{"compound": "SnS2", "system": "sheet", "method": "PBE", "lattice constant a [Å]": 3.699, "mean distance to the nearest neighbour [Å]": 2.598, "height between the outermost atoms [Å]": 2.957}
{"compound": "zinc-blende CdS", "system": "-0.75% uniaxial strain along [111]", "experiment": "unstrained CdS (F-43m): volume = 24.81 Å³/atom (diffraction)", "method": "Stillinger-Weber (force field)", "volume [Å³/atom]": 24.7}
{"compound": "Pr2CoC4", "space_group": "Ibam", "method": "PBE", "lattice constant a [Å]": 7.515, "lattice constant b [Å]": 10.35, "lattice constant c [Å]": 5.284}
{"compound": "Cd₃MgS₃Se", "space_group": "R3m", "method": "PET-OMat-S (machine-learned potential)", "lowest optical phonon at the zone centre (negative if imaginary) [cm⁻¹]": 31.30}
{"compound": "grattarolaite (Fe3PO7)", "space_group": "R3m", "system": "+1.2% biaxial strain in the (0001) plane", "method": "LDA+U", "remark": "not the ground state", "net moment [μB/atom]": 1.36}
{"compound": "Hg₆TaMg", "space_group": "P-6m2", "method": "PET-OMat-S (machine-learned potential)", "bulk modulus [GPa]": 65}
{"compound": "AlBSb₂", "space_group": "C2/m", "method": "rev-vdW-DF2", "mean distance from the Sb site to its first shell of neighbours [Å]": 2.274}
{"compound": "SnAgLi₂", "space_group": "F-43m", "method": "LDA", "energy of formation [eV/atom]": -0.43}